Computed values

When CaMg₂Sb₂ in P-3m1 ((0001) biaxial strain, ε = +0.75%) is calculated with MS2, the calculated band gap is 0.90 eV.

When Na₄Mn₄PAs₃ in P4mm ((100) biaxial strain, ε = +1.6%) is calculated with PBEsol (remark: doubtful: the gap is so narrow that the bands may be crossed or inverted), the calculated band gap is 0.10 eV.

We ran r²SCAN on In2PSb in R3m (-2% biaxial strain in the (0001) plane) and found that its calculated band gap is 0.00 eV.

When Mg2GeSiN4 in Pc (at 10 GPa) is calculated with PBE+D3, the calculated band gap is 3.82 eV.

We ran HSEsol on HfSi2C3 in P3m1 and found that its calculated band gap is 1.22 eV.

When Lu₄PO₄Cl in C2/m is calculated with HSE06@PBE, the calculated band gap is 1.34 eV.

We ran r²SCAN on monoclinic ZrO2 in P21/c and found that its calculated band gap is 4.11 eV. When ZrO2 (P21/c) is measured, the band gap is 5.5 eV.

We ran HSE06 on a sheet of SnPtS₂Te₂ and found that its calculated band gap is 0.59 eV.

When ordered In₀.₅Ga₀.₅N in R3m is calculated with HSEsol, the calculated band gap is 1.23 eV. As measured, In0.5Ga0.5N (alloy, wurtzite, P63mc) has a band gap of 1.75 eV (film, 295 K, optical absorption).

We ran HSE06 on HfSnO4 in Cmmm and found that its calculated band gap is 4.29 eV.

When hexagonal lanthanum chloride is calculated with GW (G₀W₀@PBE), the calculated band gap is 7.26 eV. As measured, LaCl3 (P63/m) has a band gap of 7.0 eV.

When PI₃ (phosphorus triiodide) in P6₃ is calculated with r²SCAN+D3(BJ), the calculated band gap is 2.23 eV.

When SnSi₂O₆ in C2 is calculated with PBE, the calculated band gap is 3.24 eV.

We ran optB88-vdW on orthorhombic thallium iodide and found that its calculated band gap is 2.06 eV. In experiments on it, the band gap is 2.8 eV.

When beta-quartz germanium dioxide (under 8 GPa) is calculated with HSE06@PBE, the calculated band gap is 5.53 eV. As measured, GeO2 (rutile, P42/mnm) at ambient pressure has a band gap of 4.68 eV.

We ran HSE06@PBE on ordered Hf₀.₅Zr₀.₅O₂ in P-4m2 (-1.6% uniaxial strain parallel to [110]) and found that its calculated band gap is 6.27 eV.

When CdV₂O₆ (cadmium metavanadate) in C2/m is calculated with PBE+D2, the calculated band gap is 2.54 eV.

When CaTiO₃ (calcium titanate) in I4/mcm (with the lattice vectors of SrTiO₃) is calculated with PBE, the calculated band gap is 2.14 eV. As measured, unstrained CaTiO3 (Pnma) has a band gap of 3.5 eV (powder).

When La2Rh2Cd in P4/mbm is calculated with r²SCAN, the calculated band gap is 0.00 eV.

We ran PBEsol0 on ScSbO₄ in I-4 and found that its calculated band gap is 6.25 eV.

We ran PBE on NiZnTe₂ in R3m and found that its calculated band gap is 0.00 eV.

When HfSnS₄ in P3m1 (strained +2.25% in shear between [1-100] and [11-20]) is calculated with GLLB-SC, the calculated band gap is 2.12 eV.

When TaTi3Si4 in Pmmm (-1.6% uniaxial strain along [100]) is calculated with PBE, the calculated band gap is 0.00 eV.

When InAu7O4 in C2/m (+3% biaxial strain in the (100) plane) is calculated with HSE06@PBE, the calculated band gap is 1.32 eV.